{"formula": "PX-phase lead titanate", "case": "-1.5% equibiaxial strain in (110)", "expt.": "unstrained PbTiO3 (I4/m): volume = 14.65 Å³/atom (293 K, diffraction)", "xc": "MACE-MPA-0 (machine-learned potential)", "cell volume per atom [A^3/atom]": 15.1}
{"formula": "ordered Ta₀.₅Nb₀.₅WS₂Se₂", "sg": "#187", "case": "+1.6% equibiaxial strain in (0001)", "xc": "PBE+D3(BJ)", "cell volume per atom [A^3/atom]": 19.8}
{"formula": "CdHfBr₆", "sg": "#146", "xc": "PET-OMAD-S+D3(BJ) (machine-learned potential)", "remark": "without LO-TO splitting", "ω_max(Γ) [cm-1]": 202}
{"formula": "PbCdGeTe₄", "sg": "#82", "xc": "DFT (PBEsol)", "cell volume per atom [A^3/atom]": 35.8}
{"formula": "Sc₆InN₇", "sg": "#166", "case": "uniaxially strained by +1.5% along [11-20]", "xc": "DFT (PBE)", "remark": "doubtful: the gap is so narrow that the bands may be inverted", "conduction-band effective mass [m_e]": 0.35}
{"formula": "AgInSTe", "sg": "#160", "xc": "DFT (LDA)", "computed band-gap energy [eV]": 0.00}
{"formula": "rocksalt indium antimonide", "case": "uniaxially strained by -1% along [111]", "xc": "PW91", "remark": "doubtful: the k-mesh, or the interpolation on it, may be too coarse", "N(E) within ~0.2 eV of EF [states/eV per atom]": 0.616, "avg. Fermi velocity vF [10⁵ m/s]": 9.987}
{"formula": "Ca₂YCP", "sg": "#123", "xc": "DFT (r2SCAN)", "cell volume per atom [A^3/atom]": 22.3}
{"formula": "O3-sodium cobalt oxide", "xc": "DFT (PBEsol)", "compression modulus [GPa]": 152}
{"formula": "ordered W₀.₂₅Mo₀.₇₅S₂", "sg": "#44", "case": "-1% equibiaxial strain in (010)", "xc": "GFN1-xTB (tight binding)", "remark": "doubtful: it relaxed to a cell whose proportions differ from the given one's by over 8%", "computed band-gap energy [eV]": 1.21}
{"formula": "Fe₂CoPd", "sg": "#123", "case": "-3% equibiaxial strain in (001)", "xc": "DFT (PBE)", "out-of-plane strain ε⊥ for the (001) orientation [%]": 4.009}
{"formula": "KCu₄As₂", "sg": "#166", "case": "-1.5% equibiaxial strain in (0001)", "xc": "PW91", "cell volume per atom [A^3/atom]": 17.9}
{"formula": "zinc-blende GaN", "sg": "F-43m", "expt.": "C11 = 285 GPa (4.7 K, picosecond acoustics); GaN (F-43m): Young's modulus = 293 GPa (film, Berkovich nanoindentation), C12 = 149 GPa (film, 515 nm, 295 K, surface Brillouin scattering), C44 = 157.7 GPa (film, 515 nm, 295 K, surface Brillouin scattering); GaN (P63mc): shear modulus = 120 GPa (isotropic average)", "xc": "DFT (PBEsol)", "polycrystalline shear modulus in the Voigt-Reuss-Hill approximation [GPa]": 106.9, "modulus of elasticity (Hill average) [GPa]": 269.7, "C11 [GPa]": 271.1, "C12 [GPa]": 146.9, "C44 [GPa]": 153.8}
{"formula": "VO2", "sg": "Fd-3m", "xc": "revTPSS", "net magnetic moment μ [μB per atom]": 0.28}
{"formula": "Nb₃AsP₂", "sg": "#8", "case": "ordered, space group Cm, 50% unlike pairs", "xc": "DFT (PBE)", "remark": "doubtful: it includes the strain energy of another functional's geometry", "enthalpy of formation [eV/atom]": -0.90}
{"formula": "CoNiGe₂", "sg": "#31", "xc": "MACE-MPA-0 (machine-learned potential)", "cell volume per atom [A^3/atom]": 13.4}